DFT results

| Compound | Space group | Case | expt. | Functional | Remark | Result |
|---|---|---|---|---|---|---|
| CaCuP2O7 | P2_1/c, no. 14 | - | - | HSEsol | - | m_spin(Cu) 0.78 μB |
| villiaumite (sodium fluoride) | - | - | longitudinal speed of sound = 5.663 km/s (NaCl structure, polycrystal, derived from elastic constants and density, VRH average), transverse speed of sound = 3.323 km/s (NaCl structure, polycrystal, derived from elastic constants and density, VRH average), Debye temperature = 474.5 K (NaCl structure, from elastic constants, zero pressure) | r²SCAN+D3 | - | speed of sound for longitudinal waves 6.05 km s⁻¹; transverse acoustic velocity 3.56 km s⁻¹; Debye temperature (ΘD) 511 K |
| ε-cobalt monosilicide | - | - | C11 = 354.3 GPa (single crystal, 6.5 K, sound velocities), C12 = 131.3 GPa (single crystal, 300 K) | r²SCAN+D4 | - | isotropic modulus of rigidity 137 GPa; E_iso 348 GPa; orientation-averaged Poisson's ratio 0.272; elastic stiffness constant C11 432 GPa; elastic stiffness constant C12 164 GPa; elastic stiffness constant C13 164 GPa |
| fluorite CdF2 | Fm-3m | - | formation enthalpy = -700.4 kJ/mol (C1 (fluorite), 298.15 K) | PBE+D3 | - | heat of formation -2.19 eV atom⁻¹ |
| GdIn3 | Pm-3m, no. 221 | - | - | PBE+D3 | - | volume 24.3 Å³/atom |
| bismuth zinc oxyborate | Pba2, no. 32 | - | - | HSEsol | - | bulk modulus B 107 GPa |
| Ta2NiS5 | Cmcm | - | - | HSE | - | volume 22.2 Å³/atom |
| EuMg2Sb2 | P-3m1, no. 164 | r2SCAN+rVV10 optimized structure | - | B3LYP | - | calculated Eg (direct) 2.15 eV |
| Pb2MnO4 | P-42_1c, no. 114 | - | - | DFT-LDA | - | m_spin(Mn) 2.20 μB |
| K3Cr2P3S12 | P2_1/c, no. 14 | - | - | revPBE | it relaxed far from the starting structure | calculated VBM–CBM gap 1.69 eV |
| Na3Li(SO4)2·6H2O | R3c, no. 161 | - | a = 8.44, c = 30.19 Å | PBE+D3 | - | cell length a 8.409 Å; c-axis lattice parameter 30.143 Å |
| antimony selenoiodide | Pnma, no. 62 | r2SCAN+rVV10 optimized structure | band gap = 1.66 eV | mTASK | - | calculated VBM–CBM gap 2.25 eV |
| chalcopyrite cadmium germanium arsenide | - | r2SCAN+rVV10 optimized structure | band gap = 0.53 eV (0 K) | r²SCANh | - | calculated VBM–CBM gap 0.60 eV |
| rhodochrosite (MnCO3) | R-3c | - | volume = 10.29 Å³/atom (295 K, diffraction) | r²SCAN | - | volume 10.2 Å³/atom |
| brucite (magnesium hydroxide) | - | - | bulk modulus = 42 GPa (brucite) | r²SCAN+D3, Reuss's bound, as under hydrostatic pressure | - | bulk modulus B 56 GPa |
| tongbaite (chrome carbide) | - | - | formation enthalpy = -85.4 kJ/mol (298 K) | vdW-DF-cx | - | heat of formation -0.22 eV atom⁻¹ |
| FeB-type hafnium monosilicide | Pnma, no. 62 | - | formation enthalpy = -34 kcal/mol (298 K, listed as formation energy) | r²SCAN-L | - | heat of formation -0.73 eV atom⁻¹ |
| C15 ErPt2 | - | - | a = 7.575 Å (diffraction) | DFT-LDA | - | cell length a 7.496 Å |
| naquite (iron monosilicide) | - | - | shear modulus = 116.5 GPa (ultrasonic interferometry with synchrotron X-rays), Young's modulus = 310 GPa, C11 = 316.7 GPa (single crystal, 300 K), C12 = 112.9 GPa (single crystal, 292.8 K, ultrasonic pulse-echo) | r²SCAN | - | isotropic modulus of rigidity 135 GPa; E_iso 331 GPa; orientation-averaged Poisson's ratio 0.224; elastic stiffness constant C11 371 GPa; elastic stiffness constant C12 114 GPa; elastic stiffness constant C13 114 GPa |
| potassium tantalate | Pm-3m, no. 221 | - | C44 = 99 GPa (cubic perovskite, single crystal, Brillouin scattering) | revPBE+D3 | - | elastic stiffness constant C33 430 GPa; elastic stiffness constant C44 99.5 GPa; elastic stiffness constant C66 99.5 GPa |
| Er2CdS4 | Fd-3m | - | volume = 24.42 Å³/atom (diffraction) | BLYP | - | volume 26.4 Å³/atom |
| calcium iodide | P-3m1, no. 164 | - | a = 4.48 Å (CdI2 type) | optB88-vdW | - | cell length a 4.470 Å; c-axis lattice parameter 6.966 Å |
| C15 ZrMo2 | Fd-3m, no. 227 | - | bulk modulus = 200.4 GPa (longitudinal and transverse sound velocities) | r²SCAN | - | bulk modulus B 196 GPa |
| lithium tungstate | R-3, no. 148 | - | formation enthalpy = -1603 kJ/mol | BEEF-vdW | - | heat of formation -2.35 eV atom⁻¹ |